| crystal | space group | case | method | remark | result | experiment |
|---|---|---|---|---|---|---|
| HoBi2O4Cl | P4/mmm, #123 | - | SCAN+rVV10 | - | atomic volume 16.4 Å³/atom | volume 16.46 Å³/atom (diffraction) |
| C6H12N2O8 | P-1, #2 | pressure: 2 GPa | r2SCAN+D3(BJ) | - | calculated E_gap 4.35 eV | - |
| H4MnAs3NS6 | R3, #146 | ε_biax = +0.75% in the (0001) plane | r2SCAN+rVV10 | - | net spin moment 0.33 Bohr magnetons per atom | - |
| C4H6S | C2/c | - | rVV10 | without LO-TO splitting | highest-frequency Γ mode without LO–TO splitting 3054 cm⁻¹ | - |
| 4H-SnS2 | - | - | r2SCAN+D3(BJ) | - | atomic volume 23.0 Å³/atom | - |
| CaGe2S3 | P-3m1 | - | RPA@r2SCAN | - | heat of formation -0.89 eV atom⁻¹ | - |
| C6H6N4O2 | P-1, #2 | pressure: 6 GPa | HSE06+D3 | - | maximum distance from N to its first-shell neighbors 1.329 Å; volumetric strain -17.17 % | - |
| Zr2Ru3NiSi2Ge | Amm2, #38 | - | HSEsol | - | atomic volume 14.6 Å³/atom | - |
| Mg2GeSe4 | Fd-3m, #227 | ε_biax = +1.5% in the (001) plane | HSE06 | - | calculated E_gap 0.20 eV | unstrained Mg2GeSe4 (orthorhombic, Pnma): band gap 2.02 eV (single crystal) |
| CsOsF6 | R-3m | - | HSE06 | doubtful | orientationally averaged effective hole mass (harmonic average) 8.503 mₑ | - |
| Ga4P3Bi | I-42m | - | LDA | - | atomic volume 22.2 Å³/atom | - |
| IrTe6Br3 | R-3c | - | r2SCAN+rVV10 | - | theoretical density 6.396 g/cc; mean nearest-neighbour distance 2.755 Å; unit-cell parameter a 14.79 Å; lattice parameter c 9.845 Å; mean Br-site bond distance (CN = 2) 2.932 Å | a = 14.624, c = 9.848 Å (X-ray cell quoted from ICSD 423673) |